## La₄AgS₇ [C2/m, monoclinic], (010) in-plane biaxial strain of -1.2%
HSE06 results
remark: doubtful: a missing or small moment may come from starting with too little spin, or none
calculated E_gap: 0.00 eV

## CaMgMo₂N₆ [P1, triclinic]
PBEsol results
remark: doubtful: it relaxed to a cell whose proportions differ from the given one's by over 8%; without LO-TO splitting
ω_max(Γ): 1425 cm-1

## Ba₃Mg₂Cu₂As₄ [P-3m1, trigonal]
HSE06 results
me*: 0.68 m_e

## CoNi₃GeSi₃ [Pm, monoclinic]
r²SCAN results
N(E) within ~0.2 eV of EF: 0.261 states/eV per atom

## AgAl₂S₄ [P-42m, tetragonal], (001) in-plane biaxial strain of +1.5%
BLYP results
calculated E_gap: 0.00 eV

## La₂Ni₃Pd₄ [Fmmm, orthorhombic]
HSE06 results
calculated E_gap: 0.00 eV

## HfTaS2Se2, sheet, +1.2% biaxial strain in its plane
PBEsol results
work function Φ: 5.04 eV

## HfCl₂ [Fmm2, orthorhombic]
r2SCAN+D3(BJ) results
calculated E_gap: 1.01 eV

## Rh₃Sn₄ [R-3m, rhombohedral]
PBEsol results
unit-cell parameter a: 4.532 Å
length of lattice vector c: 21.99 Å
theoretical density: 9.980 g/cm^3
mean NN distance: 2.729 Å

## CaAl₂As₂ [P6₃/mmc, hexagonal]
optPBE-vdW results
calculated smallest direct gap: 0.976 eV

## Ir₂CoPt [P4mm, tetragonal], ++−− spin pattern
HSE06 results
N(E) within ~0.4 eV of EF: 0.611 states/eV per atom
maximum spin magnetic moment on a single atom: 2.301 μ_B

## CaTiAs₂O₈ [C2/m, monoclinic]
WC results
remark: doubtful: it includes the strain energy of another functional's geometry
formation enthalpy: -1.98 eV/atom

## InGaMgO₄ [R3m, rhombohedral]
HSE06 results
calculated E_gap: 3.76 eV

## Sr₃Nb₂TiO₉ [P-3m1, trigonal]
PBEsol results
N(E) within ~0.4 eV of EF: 0.215 states/eV per atom
Voigt–Reuss–Hill shear modulus: 97.71 GPa
Young's modulus (Voigt–Reuss–Hill average): 249.4 GPa
elastic constant C11: 309.1 GPa
elastic constant C12: 114.2 GPa
elastic constant C13: 133.6 GPa

## In₄SSe₃Te₂ [R3m, rhombohedral], in the Sb₄SSe₃Te₂ lattice
r2SCAN+D3(BJ) results
mean NN distance: 2.775 Å
mean radius of the first coordination shell around the indium site: 2.848 Å

## Pt
MEAM (force field) results
vL (polycrystal): 4.185 km/s
transverse elastic wave velocity in the polycrystal: 1.753 km/s
θD^el: 239.2 K
expt.: longitudinal speed of sound = 3.96 km/s (298 K), transverse speed of sound = 1730 m/s (293 K), Debye temperature = 240 K (low-temperature value)

## Nb₂As₂P [Cm, monoclinic]
rMS-RPBEl results
remark: doubtful: it includes the strain energy of another functional's geometry
formation enthalpy: -0.53 eV/atom

## La₂Li₃AlPb₄ [P-4m2, tetragonal]
r²SCAN results
formation enthalpy: -0.57 eV/atom

## NbMo₃Se₇Te [P3m1, trigonal], (0001) in-plane biaxial strain of +2%
r2SCAN+D3(BJ) results
average volume per atom: 22.1 Å³ per atom

## keatite (SiO₂) [P4₃2₁2, tetragonal]
MVS results
remark: doubtful
hole effective mass (harmonic mean over directions): 3.140 m_e

## Cs₃SO₄H [P-43m, cubic]
SevenNet-l3i5 (machine-learned potential) results
Voigt–Reuss–Hill shear modulus: 11.72 GPa
Young's modulus (Voigt–Reuss–Hill average): 30.02 GPa
elastic constant C11: 37.83 GPa
elastic constant C12: 15.36 GPa
elastic constant C44: 12.05 GPa
polycrystalline Poisson's ratio ν (Hill average): 0.281

## YAuO₂ [P6₃/mmc, hexagonal], (0001) in-plane biaxial strain of +1%
PBEsol results
static dielectric constant: 12.2

## SrRu2Ga2 [I4/mmm]
r²SCAN results
formation enthalpy: -0.24 eV/atom

## trüstedtite (Ni₃Se₄)
LDA results
N(E) within ~0.4 eV of EF: 0.657 states/eV per atom

## C₅N₄ [R3c, rhombohedral], strained +4.5% in shear between [1-100] and [11-20]
rev-vdW-DF2 results
calculated E_gap: 5.53 eV

## Li2MgZrSeS3 [Pm]
HSE06 results
me*: 0.42 m_e

## ZrMoWO₈ [Cm, monoclinic], external pressure of 12 GPa
revTPSS results
hole effective mass (harmonic mean over directions): 1.734 m_e

## LaAlC [Cmcm, orthorhombic]
HSE06 results
N(E) within ~0.2 eV of EF: 0.128 states/eV per atom

## Rb2FeSe2O6 [R-3m]
r²SCAN results
minimum optical phonon frequency ω_min at the Γ point (imaginary modes negative): -576.1 cm-1

## Co₅Ga₄Al [P4/mmm, tetragonal]
HSE06 results
formation enthalpy: -0.14 eV/atom

## BaSrRhH₅ [Imm2, orthorhombic], +2.4% axial strain along [100] at fixed cross-section
LDA results
calculated smallest direct gap: 0.733 eV

## IrAlO₄ [Pmmn, orthorhombic]
MACE-MPA-0 (machine-learned potential) results
transverse elastic wave velocity in the polycrystal: 3.328 km/s
θD^el: 512.2 K